Simulation summary

triclinic C₁₈H₁₀F₆ (P1̄, no. 2) (2 GPa) was studied in DD-PBE0, where its theoretical E_g^dir equals 2.406 eV.
tetragonal calcium carbide (I4/mmm, no. 139) was studied in optB88-vdW, where its theoretical E_g^dir equals 2.526 eV.
InGa4N5 (Cm) (at 6 GPa) was studied in mTASK, where its theoretical E_g^dir equals 1.962 eV. Experimentally, InGa4N5 (alloy, P63mc) has a band gap of 2.58 eV (film, 51 nm, band-edge photoluminescence peak).
Within B1WC, triclinic C₇H₆FN₃O₄S₂ (P1, no. 1) (+1.2% biaxial strain parallel to (001)) is found to have a theoretical E_g^dir of 4.757 eV.
triclinic C₈H₆N₂O₂Se₄ (P1̄, no. 2) was studied in N12-SX, where its theoretical E_g^dir equals 1.346 eV.
monoclinic C₃H₉Br₂IS (C2/c, no. 15) was studied in PBEsol0, where its theoretical E_g^dir equals 4.093 eV.
Within LDA, ScCuP2Se6 (P-31c) is found to have a theoretical E_g^dir of 0.903 eV.
Within HSE06+D3, monoclinic phosphoric acid (Cm, no. 8) (2 GPa) is found to have a theoretical E_g^dir of 8.370 eV.